Calculated properties

With LDA, we obtain for AuInSb [R-3m, #166] an average DOS within approximately ±0.2 eV of the Fermi level of 0.405 states/eV per atom. Calculations on ZrS2 [R-3m] (at 2 GPa) with r²SCAN+D3(BJ) yield a theoretical direct band gap of 1.692 eV. With r²SCAN+SOC, we obtain for TlMgYCl6 [P312] a volume per atom of 30.3 Å³/atom. Calculations on AlSSeSn [Ima2, #46] with TM yield a formation energy from the elements of -0.68 eV atom⁻¹. With r²SCAN, we obtain for GeTaV [I4/mmm, #139] a theoretical electronic band gap of 0.00 eV. Calculations on CrCu8 [I4/mmm] with PBEsol yield a lowest optical-branch frequency at the BZ center (negative for an imaginary mode) of 138.2 1/cm. Calculations on CCaCsFO3 [P-6m2, #187] with SCAN+rVV10 yield an electron band mass of 0.52 m0. Calculations on HfSnTi2 [Cmcm, #63] with r²SCAN yield a mass density of 8.566 g/cm³, an average nearest-neighbor distance ⟨d_NN⟩ of 2.829 Å, a unit cell dimension a of 6.422 Å, a unit-cell edge length b of 9.827 Å, a lattice constant c of 4.828 Å and a ⟨d⟩ from the Hf site to its 14 NNs of 3.115 Å. Calculations on quaternary Heusler CoMnNiSn (biaxially strained by -1% in the (001) plane) with LDA yield a magnetic moment per atom of 1.16 μB/atom. Experimentally, unstrained CoMnNiSn (F-43m) has a saturation moment per atom of 1.2 μB (5 K, magnetisation isotherm to 50 kOe). With LDA, we obtain for TaCuAl [P-62m] (remark: doubtful: it includes the strain energy of another functional's geometry) a formation energy from the elements of -0.09 eV atom⁻¹. With PBEsol, we obtain for Rb2Cu2HfS4 [C222] (+3% uniaxial strain along [001], other dimensions held) (remark: without LO-TO splitting) a maximum zone-center phonon frequency (no LO-TO splitting) of 380 1/cm. With PBEsol, we obtain for Al2Se2Te [I41md] (at 2 GPa) a volume per atom of 26.0 Å³/atom.